Simulation summary

PET-OMat-S (machine-learned potential) predicts that face-centered cubic scandium has a volume per atom of 25 Å3/atom. Experiment gives Sc (Fm-3m) a volume of 23.41 Å³/atom (diffraction).